Calculated properties

## tetragonal CoCu2I4 (space group I-42m)
r2SCAN+U+rVV10 results
calculated min. direct gap: 1.43 eV

## monoclinic Fe3SrO6 (space group C2/m)
DFT (r2SCAN) results
E_f: -1.9 eV per atom

## rhombohedral Cu3Cs2O4 (space group R-3m)
DFT (r2SCAN) results
volume: 18 Å^3/atom

## orthorhombic Co2BO4 (space group Imma)
r2SCAN+U results
calculated electronic band gap: 0.5 eV

## tetragonal Fe2Ac2O3Se2 (space group I4/mmm)
DFT (r2SCAN) results
maximum atomic magnetic moment μ_max: 3.26 Bohr magnetons
spontaneous magnetization: 0.00 T
energy advantage of parallel spin alignment over the best alternative arrangement: -29 meV per magnetic atom

## orthorhombic Hf2K2O5 (space group Fddd)
DFT (PBE) results
volume: 20 Å^3/atom

## tetragonal Mg3Gd2Ca4 (space group I4/mmm)
DFT (PBE) results
maximum atomic magnetic moment μ_max: 7.19 Bohr magnetons
spontaneous magnetization: 0.00 T
absolute spin polarisation at the Fermi level: 0.0 %
energy advantage of parallel spin alignment over the best alternative arrangement: -9 meV per magnetic atom

## trigonal Au3Na (space group P3m1)
DFT (r2SCAN) results
net magnetization: 0.0 Bohr magnetons per atom

## cubic Co2Mg (space group Fd-3m)
DFT (r2SCAN) results
maximum atomic magnetic moment μ_max: 1.85 Bohr magnetons
spontaneous magnetization: 0.94 T
absolute spin polarisation at the Fermi level: 58 %
energy advantage of parallel spin alignment over the best alternative arrangement: 121 meV per magnetic atom

## cubic Ca3GeN (space group Pm-3m)
DFT (r2SCAN) results
volume: 22 Å^3/atom
observed: volume 21.53 Å³/atom (diffraction)

## trigonal GeO2 (space group P-3m1)
hybrid DFT (HSE06) results
calculated electronic band gap: 5.2 eV
observed: GeO2 (rutile, P42/mnm): band gap 4.6 eV (single crystal, spectroscopic ellipsometry)

## Sr2OsO5 (space group C2/m)
DFT (r2SCAN) results
E_f: -2.3 eV per atom

## CoMnMoO6 (space group P-421m)
r2SCAN+rVV10 results
E_f: -1.9 eV per atom

## hexagonal AgF3 (space group P6_122)
DFT (r2SCAN) results
volume: 14 Å^3/atom

## orthorhombic Be2As2O7 (space group Imm2)
r2SCAN+rVV10 results
net magnetization: 0.0 Bohr magnetons per atom

## monoclinic Y7Te8I5 (space group Cm)
r2SCAN+D4 results
E_f: -1.7 eV per atom

## rhombohedral Al3Cs4Cl13 (space group R3)
r2SCAN+rVV10 results
calculated density: 2.52 g/cm3
signed distance to the hull of all other phases (positive above): 76 meV per atom
atomisation energy per atom: 3.66 eV per atom

## orthorhombic HfTl2F6 (space group Amm2)
hybrid DFT (HSE06) results
calculated electronic band gap: 5.2 eV

## AgAuS (space group Cmme)
DFT (r2SCAN) results
volume: 25 Å^3/atom

## orthorhombic Mn5Th (space group Amm2)
DFT (r2SCAN) results
calculated density: 7.73 g/cm3
signed distance to the hull of all other phases (positive above): 7 meV per atom
atomisation energy per atom: 3.70 eV per atom
total DOS at the Fermi energy: 0.43 per eV per atom

## tetragonal Mn3O4 (space group I4_1/amd)
spin-polarised G0W0 from HSE06 results
energy of the lowest unoccupied d state relative to the CBM (G0W0 on HSE06): 0.00 eV

## tetragonal LiBO2 (space group I-42d)
derived from r2SCAN and from AFQMC on cohesion (with the RPA's size correction) results
AFQMC cohesive energy density: 0.830 eV/Å³

## Sm2MgPtO6 (space group P21/c)
DFT (PBE) results
calculated density: 8.36 g/cm3
signed distance to the hull of all other phases (positive above): 1 meV per atom

## MnSn(BO3)2 (space group R-3)
r2SCAN+U results
modulus of rigidity: 73 GPa
modulus of elasticity in tension: 189 GPa